DFT results

PbSiO3 in P2/c | HSE06 hybrid DFT | cell volume per atom: 15.3 Å^3/atom [measured: volume 14.79 Å³/atom (diffraction)]
MgSrF4 in No. 4 | revPBE+D3 | E_f: -3.69 eV per atom
uvarovite garnet Cr2Ca3Si3O12 | r²SCAN0 | cell volume per atom: 10.7 Å^3/atom [measured: volume 10.79 Å³/atom (diffraction)]
HoPO4 in No. 141 | revTPSS (remark: 4f levels left out) | calculated direct gap Eg^dir: 6.22 eV
cubic perovskite IrBaO3 | SCAN (remark: in its own antiferromagnetic order) | net magnetic moment μ: 0.00 μ_B/atom [measured: IrBaO3 (C2/m): net moment 0.006 μB/atom (a weak ferromagnet's, saturated only at 20 T, at 5 K)]
InAlP2 in I-42d | rVV10 | E_f: -0.45 eV per atom
KAl3S2O14H6 in No. 166 | HSEsol | E_f: -2.02 eV per atom [measured: formation enthalpy -5169.7 kJ/mol (298.15 K)]
La4Cu6MnS10 in P-1 | r²SCAN0 | calculated direct gap Eg^dir: 3.44 eV
NiLa3 in No. 62 | HSE06 hybrid DFT | unit cell dimension a: 7.157 angstrom | cell length b: 10.322 angstrom | c-axis length: 6.710 angstrom
MgO in No. 225 | BEEF-vdW | bulk modulus K: 148 GPa [measured: bulk modulus 163 GPa (periclase)]
Sc2Co in I4/mcm | GGA-PBEsol | unit cell dimension a: 6.212 angstrom | c-axis length: 5.550 angstrom [measured: a = 6.374, c = 5.616 Å (CuAl2 type)]
Pb4(BO3)2(SO4) in P21/c | r2SCAN meta-GGA | cohesive energy E_coh: 5.01 eV per atom
cubic Hf3N4 in No. 220 | HSEsol | calculated direct gap Eg^dir: 1.90 eV [measured: band gap 1.8 eV (at an unstated temperature, by x-ray absorption and emission)]
AsI3 in No. 148 | r²SCAN+D3 | unit cell dimension a: 7.205 angstrom | c-axis length: 20.769 angstrom [measured: a = 7.19, c = 21.38 Å (DO5)]
3C-SiC | vdW-DF3-opt2 | E_f: -0.27 eV per atom [measured: formation enthalpy -65.3 kJ/mol (β, cubic, 298 K)]
Ti4Ni2O in Fd-3m | RPBE | E_f: -1.00 eV per atom
calcite-type CoCO3 | rev-vdW-DF2 | unit cell dimension a: 4.659 angstrom | c-axis length: 14.777 angstrom [measured: a = 4.658, c = 14.958 Å (calcite type (cobalticalcite), 299 K, X-ray diffraction)]
alpha-SnO in P4/nmm | PET-OMATPES (a learned potential that was trained on r²SCAN), at its own relaxed structure and not DFT's | cell volume per atom: 17.7 Å^3/atom [measured: volume 17.48 Å³/atom (diffraction)]
NbS2Cl2 in C2/m | r²SCAN+D4 | cell volume per atom: 22.0 Å^3/atom [measured: volume 21.75 Å³/atom (diffraction)]
Heusler SnTiCo2 | r2SCAN meta-GGA | cell volume per atom: 13.9 Å^3/atom [measured: volume 14.02 Å³/atom (diffraction)]
A15 AuNb3 | HSE06+D3 | E_f: -0.12 eV per atom
foordite Nb2SnO6, single point on the r2SCAN geometry | DD-RSH-CAM with spin-orbit coupling | calculated bandgap: 2.82 eV [measured: band gap 2.4 eV]
EuLiPSe4 in No. 40 | GGA-PBE | spin moment per Eu atom: 6.78 μB
Cu3SbSe4 in I-42m | vdW-DF-cx | unit cell dimension a: 5.659 angstrom | c-axis length: 11.249 angstrom [measured: a = 5.654, c = 11.256 Å (tetragonal)]
sulvanite Cu3NbSe4 in P-43m | PBE0 | calculated bandgap: 2.96 eV [measured: band gap 2.14 eV (powder, optical absorption)]
GaSm4SbS9 in No. 41 | optB86b-vdW | E_f: -1.66 eV per atom
L12 ScAl3 in Pm-3m | AM05 | cell volume per atom: 16.9 Å^3/atom
FeCaSi2O6 in No. 15 | r²SCAN+rVV10 | effective isotropic shear modulus μ: 58.9 GPa | isotropic modulus of elasticity E: 153 GPa | ν_iso: 0.297 | elastic stiffness c11: 228 GPa | elastic stiffness c12: 97.8 GPa | elastic stiffness c13: 74.9 GPa [measured: shear modulus 61 GPa (hedenbergite)]
ferroelectric TaLiO3 | r²SCAN, corrected for spin-orbit coupling | calculated direct gap Eg^dir: 4.26 eV [measured: smallest direct gap 4.9 eV (298 K)]
ZnTm2BaO5 in No. 62 | DFT-LDA | unit cell dimension a: 11.975 angstrom | cell length b: 5.551 angstrom | c-axis length: 6.849 angstrom [measured: a = 12.258, b = 5.684, c = 7.01 Å (diffraction, on the paper's own axes)]
fcc Cu | HSEsol | bulk modulus K: 148 GPa [measured: bulk modulus 137.8 GPa]
Li2GeO3 in No. 36 | rVV10 | effective isotropic shear modulus μ: 41.3 GPa | isotropic modulus of elasticity E: 104 GPa | ν_iso: 0.265 | elastic stiffness c11: 129 GPa | elastic stiffness c12: 47.9 GPa | elastic stiffness c13: 47.7 GPa